We ran LDA on cubic Mg₂Ge (constrained to the Mg₂Si lattice) (remark: doubtful: the gap is so narrow that the bands may be crossed or inverted) and found that its calculated band-gap energy is 0.09 eV. As measured, unstrained Mg2Ge (antifluorite, Fm-3m) has a band gap of 0.54 eV (298 K).
When In3GaSe4 in I422 (+2.4% biaxial strain in the (110) plane) is calculated with PBE+SOC, the calculated band-gap energy is 0.00 eV.
We ran HSE06@PBE on CuAu-ordered GaInP₂ in P4̄m2, tetragonal ((001) biaxial strain, ε = +1.5%) and found that its calculated band-gap energy is 1.40 eV. When GaInP2 (phase not stated) is measured, the band gap is 1.83 eV (p-type).
When Ga₃Te₂S in P3m1, trigonal (P3m1 ordering, 33% unlike pairs) is calculated with PBEsol, the calculated band-gap energy is 0.00 eV.
We ran B3LYP on AlIn₅P₆ in P3m1, trigonal and found that its calculated band-gap energy is 1.85 eV.
We ran PBEsol on alumotantite (TaAlO₄) (+1% [010] uniaxial strain) and found that its calculated band-gap energy is 3.27 eV.
We ran PBE+D3(BJ) on ZnSiN₂ in R3m, rhombohedral (at 9 GPa) and found that its calculated band-gap energy is 0.91 eV.
When Cu₅Ta₂Ti₃ in P3m1, trigonal is calculated with LDA+SOC, the calculated band-gap energy is 0.00 eV.
When TiFe₂PbO₆ in R3, rhombohedral ((0001) biaxial strain, ε = +1%) is calculated with PBE0, the calculated band-gap energy is 3.21 eV.
When cubic perovskite HfSrO₃ is calculated with r²SCAN0, the calculated band-gap energy is 6.52 eV. When it is measured, the band gap is 6.1 eV (cubic perovskite).
When WS3 in P4/mbm is calculated with PBEsol, the calculated band-gap energy is 0.68 eV.
We ran HSE06 on LiCoPO4 in Pnma and found that its calculated band-gap energy is 4.71 eV. As measured, LiCoPO4 (Pnma) has an optical gap of 4.6 eV (powder, main absorption edge in diffuse reflectance).
We ran r²SCAN+rVV10 on WMoS2Te2 in P-6m2 (remark: doubtful: the gap is so narrow that the bands may be crossed or inverted) and found that its calculated band-gap energy is 0.06 eV.
When Ti₂CaSrO₆ in P4/mmm, tetragonal is calculated with SCAN, the calculated band-gap energy is 2.30 eV.
When delafossite GaCuO₂ is calculated with PBEsol, the calculated band-gap energy is 0.93 eV. Experimentally, GaCuO2 (R-3m) has a band gap of 2.55 eV (powder, optical absorption).
We ran PBE0@PBE on Ba2Hf2O5S in Pmmm (at 12 GPa) and found that its calculated band-gap energy is 4.16 eV.
When CuSbF₂Br₂ in Pmn2₁, orthorhombic is calculated with HSEsol, the calculated band-gap energy is 2.01 eV.
When SnSiC₂ in P3m1, trigonal ((0001) biaxial strain, ε = -1.2%) is calculated with PBEsol, the calculated band-gap energy is 0.89 eV.
We ran HSE06 on ZnSn₂SeTe₂ in P3m1, trigonal and found that its calculated band-gap energy is 0.53 eV.
When AlH3 in R-3c (-1.6% biaxial strain in the (0001) plane) is calculated with HSEsol, the calculated band-gap energy is 3.22 eV. Experimentally, unstrained AlH3 (R-3c) has an optical gap of 3.72 eV (powder, UV-vis diffuse reflectance absorption edge).
When Cr₆YGe₆ in P6/mmm, hexagonal (ε = +1% along [0001], all other strain components zero) is calculated with PBE, the calculated band-gap energy is 0.00 eV. Experimentally, unstrained Cr6YGe6 (P6/mmm) has a band gap of 0 eV (a metal, no gap).
We ran PBE on Ti₂O₃ in P3̄1c, trigonal and found that its calculated band-gap energy is 0.00 eV. In experiments on Ti2O3 (phase not stated), the band gap is 0.2 eV (semiconducting phase below 390 K).
We ran rSCAN on rhombohedral GeSe in R3m, rhombohedral (remark: doubtful: it relaxed to a cell whose proportions differ from the given one's by over 8%) and found that its calculated band-gap energy is 0.54 eV. As measured, GeSe (Pnma) has a band gap of 1.0 eV (single crystal, optical absorption).
When Ti₃HfO₈ in C2/m, monoclinic (ε = +1.5% along [001], all other strain components zero) is calculated with r2SCAN, the calculated band-gap energy is 2.31 eV.